DFT results

r2SCAN predicts that hcp palladium (space group P6₃/mmc) has a compression modulus of 184 GPa. Experiment gives Pd (Fm-3m) a bulk modulus of 193 GPa (compressibility).
PET-OMAD-S (machine-learned potential) gives Ba2ZrSnO6 (space group P4/mmm) (+1.5% biaxial strain in the (100) plane) a strain energy Es of 6.264 meV/atom and a ⟨σ∥⟩ (tension positive) of 4.521 GPa.
PET-OMat-S (machine-learned potential) predicts that InBSb2 (space group P-4m2) has an enthalpy of formation of 0.37 eV/atom.
rev-vdW-DF2 gives gallium telluride (GaTe) (space group R3m) a volume of 30.7 Å3/atom. As measured, GaTe (C2/m) has a volume of 29.94 Å³/atom (diffraction).
revPBE gives Ge₂SbAsTe₅ (space group P3m1) (remark: doubtful: the gap is so narrow that the bands may be inverted) a CBM effective mass of 0.11 m₀.
RPBE gives a 2D form of tantalum tungsten selenide (TaWSe₄) (cell parameters taken from TaWS₄) a density of electronic states g(E) within roughly 0.2 eV on either side of the Fermi level of 0.642 states/eV per atom.
LDA gives TiSi₃O₈ (space group R3m) a calculated band gap of 4.16 eV.
PBEsol predicts that barium calcium tin oxide (BaCaSn₂O₆) (space group Pm) has a volume of 13.7 Å3/atom.
WC gives a 2D form of molybdenum zirconium tantalum telluride (MoZrTaTe₆) a density of electronic states g(E) within roughly 0.2 eV on either side of the Fermi level of 0.609 states/eV per atom, a spin polarization P close to the Fermi level of -12.91 % and a maximum local spin moment of 0.221 Bohr magnetons.
LDA predicts that Ta₂Mo₂S₅Se₃ (space group Pm) (+4.5% [100]/[010] shear strain) (remark: doubtful) has a density of electronic states g(E) within roughly 0.4 eV on either side of the Fermi level of 0.468 states/eV per atom.
r2SCAN predicts that YScInN3 (space group Cm) has a shortest Sc–neighbor distance in the first coordination shell of 2.225 Å and a largest Sc–ligand distance in the first coordination shell of 2.442 Å.
PET-OMat-S (machine-learned potential) gives iron selenide (FeSe) (space group P6₃mc) (remark: doubtful: it includes the strain energy of another functional's geometry) an energy relative to the P4/nmm phase of 345.1 meV/atom.
r2SCAN+D3(BJ)-ATM gives strontium calcium hafnium oxide (SrCaHf₂O₆) (space group Cmmm) (remark: doubtful) a directional harmonic mean hole mass ⟨1/mh*⟩⁻¹ of 0.685 m₀.
PET-OMat-S (machine-learned potential) predicts that cubic BaTiO3 (space group Pm-3m) (-1.2% biaxial strain in the (001) plane) has a volume of 12.9 Å3/atom. In experiments on unstrained BaTiO3 (Pm-3m), the volume is 12.86 Å³/atom (diffraction).
GLLB-SC gives SnGeSi4 (space group C2221) a CBM effective mass of 0.28 m₀.
PBE predicts that Sc2O3 (space group C2/m) has a volume of 13.3 Å3/atom. Measurements on Sc2O3 (Ia-3) find a volume of 11.89 Å³/atom (296 K, diffraction).
PBE gives the Mn-Pt-Ni compound MnPt₄Ni₃ (space group P4mm) an enthalpy of formation of -0.14 eV/atom.
LDA predicts that tantalum rhenium sulfide (TaReS₄) (space group P-6m2) (at 2 GPa) has a calculated band gap of 0.00 eV.
MACE-MPA-0 (machine-learned potential) gives wurtzite gallium arsenide ((0001) biaxial strain, ε∥ = +3%, ε⊥ = 0) a minimum optical phonon frequency ω_min at the Γ point (imaginary modes negative) of 58.46 cm-1.
LAK gives BST50 (BaSrTi₂O₆) (space group Cm) (remark: doubtful) a directional harmonic mean hole mass ⟨1/mh*⟩⁻¹ of 1.196 m₀.
PBE predicts that SnGe (space group Fmmm) (+3% biaxial strain in the (001) plane) has a largest Sn–ligand distance in the first coordination shell of 3.311 Å and a (001) out-of-plane strain of -3.912 %.
r2SCAN gives HAuO₂ (space group Pmn2₁) (at 10 GPa) a volume of 9.4 Å3/atom.
r2SCAN predicts that Al4AsSb3 (space group Cmmm) (at 4 GPa) has an a of 6.831 Å, a cell parameter along the b axis of 13.68 Å, a cell length c of 3.385 Å, a theoretical density of 5.756 g/cm³, an average nearest-neighbor distance of 2.837 Å and a shortest Al–neighbor distance in the first coordination shell of 2.710 Å.
revPBE gives lutetium aluminum tantalum oxide (LuAlTa₂O₈) (space group P2) (cell parameters taken from LuScTa₂O₈) a calculated band gap of 3.38 eV.